crystal, symmetry, case, experimental value, method, remark, result
Ba₃V₄O₁₃, C2/c, -, -, r2SCAN+U, -, mass density 4.05 g/cm^3; energy relative to the most stable decomposition products 2 meV/atom
TiP-type HfAs, P6₃/mmc, (101̄0)-oriented surface, -, r2SCAN+rVV10, -, γ_surf 1.44 J m⁻²
AlGeTe₃, R3̄, -, -, r2SCAN+rVV10, -, heat of formation -0.30 eV atom⁻¹
Cr3PdN, P-4m2, -, -, r²SCAN, -, magnetization M 0.00 μB/atom
BaFe₂H₆, P6/mmm, -, -, r²SCAN, -, mean atomic volume 10.3 Å³ per atom
Fe₃Sn₄, C2/m, (510)-oriented surface, -, r²SCAN, -, vacuum work function 4.30 eV
PdThTe2, P3m1, -, -, rev-vdW-DF2, -, mean atomic volume 32.1 Å³ per atom
MgP2, Pna21, -, -, r²SCAN, -, heat of formation -0.48 eV atom⁻¹
Pr3Co3Ga, Cmcm, -, -, PBEsol, 4f moments left out, maximum local magnetic moment 0.70 μ_B; spontaneous magnetization 0.00 T; modulus of the electron spin polarization P(EF) 0.00 %; energy gain of the FM state over the most stable alternative spin configuration -4 meV per magnetic atom
LaAuSb2, P4/nmm, no spin, LaAuSb2 (P4/nmm): volume = 25.66 Å³/atom (diffraction), r2SCAN+rVV10, -, mean atomic volume 26.1 Å³ per atom
ZrAs, Fm3̄m, -, -, r²SCAN, -, G 67.8 GPa; elastic modulus 172 GPa
Ba3SrSb2O9, P-1, (102) surface, -, r²SCAN, -, γ_surf 1.03 J m⁻²
Ba₂PtH₆, Cmce, -, -, the RPA on a reaction (on r2SCAN's orbitals), -, energy cost of H₂ loss within the random-phase approximation (RPA) 0.87 eV per molecule
MgSeO₃, Pnma, -, -, r²SCAN, -, magnetization M 0.00 μB/atom
NpO2, Fm-3m, -, volume = 13.37 Å³/atom (diffraction), r²SCAN, -, mean atomic volume 13.3 Å³ per atom
NiVO3, P-1, -, -, r2SCAN+U, -, maximum local magnetic moment 1.65 μ_B; spontaneous magnetization 0.00 T; energy gain of the FM state over the most stable alternative spin configuration -31 meV per magnetic atom